{"compound": "MoVS₂Se₂", "space_group": "#156", "system": "under biaxial strain of +1.2% in the (0001) plane", "method": "LDA", "remark": "doubtful: the average over energy may be far from the value at the Fermi level itself, and can even change the other way", "density of states within about 0.2 eV of the Fermi energy [states/eV per atom]": 0.375, "spin polarization near the Fermi level [%]": -34.26}
{"compound": "W3MoS4Se4", "space_group": "Pm", "system": "+0.75% uniaxial strain along [010]", "method": "r2SCAN+rVV10", "remark": "doubtful", "electron band mass [mₑ]": 0.64}
{"compound": "Si₄C", "space_group": "#8", "system": "under biaxial strain of +0.5% in the (0001) plane", "method": "GFN1-xTB (tight binding)", "remark": "doubtful: so small a gap may close between the k-points", "calculated bandgap [eV]": 0.06, "experiment": "Si0.8C0.2 (alloy, amorphous): band gap 2.0 eV (film, plasma-deposited from SiH4 and C2H4)"}
{"compound": "germanium(II) selenide", "space_group": "#186", "method": "rev-vdW-DF2", "mean atomic volume [Å³/atom]": 28.6, "experiment": "GeSe (Pnma): volume 22.91 Å³/atom (diffraction)"}
{"compound": "rock-salt silver monoiodide", "method": "PBEsol", "mean atomic volume [Å³/atom]": 27.0, "experiment": "AgI (P6mm): volume 34.45 Å³/atom (diffraction)"}
{"compound": "ordered Ba₀.₅Sr₀.₅TiO₃", "space_group": "#8", "system": "shear strain of +3.6% between the [100] and [010] directions", "method": "PBE", "avg. NN distance r_NN [angstrom]": 2.052, "min. Sr–1NN distance [angstrom]": 2.653, "longest Sr–neighbour distance in the first coordination sphere [angstrom]": 3.010}
{"compound": "cobalt monoselenide", "space_group": "#194", "system": "at 4 GPa", "method": "PBEsol", "density of states within about 0.2 eV of the Fermi energy [states/eV per atom]": 0.876, "Fermi velocity averaged over the Fermi surface [10⁵ m/s]": 3.308}
{"compound": "ordered Ge₀.₅Si₀.₅O₂", "space_group": "#5", "method": "PBE", "min. Si–1NN distance [angstrom]": 1.617, "longest Si–neighbour distance in the first coordination sphere [angstrom]": 1.641}
{"compound": "MgAuAl", "space_group": "#216", "system": "lattice fixed to that of LuAuAl", "method": "PBE", "avg. NN distance r_NN [angstrom]": 2.822, "average distance from the Mg site to its 4 nearest neighbors [angstrom]": 2.822}
{"compound": "C40 chromium disilicide", "space_group": "#180", "system": "at 3 GPa", "method": "optB88-vdW", "remark": "without LO-TO splitting", "top zone-centre optical mode [cm⁻¹]": 463, "experiment": "CrSi2 (P6222): highest zone-centre phonon 456 cm⁻¹ (the highest Raman-active mode, at 295 K, by Raman spectroscopy, on a single crystal)"}
{"compound": "MnFeCo₂", "space_group": "#119", "system": "lattice fixed to that of MnFePt₂", "method": "WC", "density of states within about 0.2 eV of the Fermi energy [states/eV per atom]": 1.555, "Fermi velocity averaged over the Fermi surface [10⁵ m/s]": 1.612, "spin polarization near the Fermi level [%]": -24.44, "largest atomic spin magnetic moment [μB]": 3.188}
{"compound": "LiTlZn₂H₆", "space_group": "#123", "system": "at 5 GPa", "method": "LDA", "mean atomic volume [Å³/atom]": 9.2}
{"compound": "anatase (titanium(IV) oxide)", "method": "r2SCAN", "low-frequency dielectric constant": 46.9, "experiment": "static permittivity 31 (anatase)"}
{"compound": "ordered Hf₀.₂₅Ti₀.₇₅O₂", "space_group": "#8", "system": "under biaxial strain of -1% in the (100) plane", "method": "PW91", "remark": "doubtful", "m_h* (harmonic average over directions) [mₑ]": 3.528}
{"compound": "SbIn₃O₆", "space_group": "#146", "method": "SevenNet-l3i5+D3(BJ) (machine-learned potential)", "E_f [eV atom⁻¹]": -1.50}
{"compound": "ordered Ge₀.₃₇₅Si₀.₆₂₅", "space_group": "#38", "system": "(100) biaxial strain, ε_∥ = +2%, ε_⊥ = 0", "method": "Tersoff (force field)", "lowest Γ-point phonon frequency excluding acoustic modes (imaginary reported as negative) [cm⁻¹]": 124.3}
{"compound": "L10 TiGa", "space_group": "#123", "system": "under biaxial strain of +1.2% in the (001) plane", "method": "PBEsol", "remark": "doubtful", "ε_zz (z normal to the (001) plane) [%]": -1.103}
{"compound": "TaSSe", "system": "freestanding sheet, biaxially strained in plane by +2%", "method": "PBE", "remark": "doubtful", "WF [eV]": 5.75}
{"compound": "CuAu-ordered GaAs₀.₅Sb₀.₅", "space_group": "#115", "system": "under biaxial strain of +2.4% in the (001) plane", "method": "r2SCAN", "mean atomic volume [Å³/atom]": 26.4}
{"compound": "ordered Ge₀.₇₅Si₀.₂₅", "space_group": "#156", "system": "under biaxial strain of +0.75% in the (0001) plane", "method": "PET-OMat-S (machine-learned potential)", "mean atomic volume [Å³/atom]": 23.2}
{"compound": "TaSnPt₂Te₈", "space_group": "#10", "system": "under biaxial strain of +1.5% in the (001) plane", "method": "rev-vdW-DF2", "density of states within about 0.4 eV of the Fermi energy [states/eV per atom]": 0.568, "strain energy per atom [meV atom⁻¹]": 2.399, "mean in-plane stress (negative in compression) [GPa]": 0.941}
{"compound": "cristobalite-type boron arsenate", "method": "PET-OMat-S (machine-learned potential)", "mean atomic volume [Å³/atom]": 12.0, "experiment": "volume 11.26 Å³/atom (diffraction)"}
{"compound": "ordered In₀.₅Al₀.₅N", "space_group": "#156", "method": "r2SCAN", "mean atomic volume [Å³/atom]": 12.9}
{"compound": "MgZn2O3", "space_group": "P3m1", "system": "+1.5% biaxial strain in the (0001) plane", "method": "vdW-DF-cx", "remark": "without LO-TO splitting", "top zone-centre optical mode [cm⁻¹]": 576}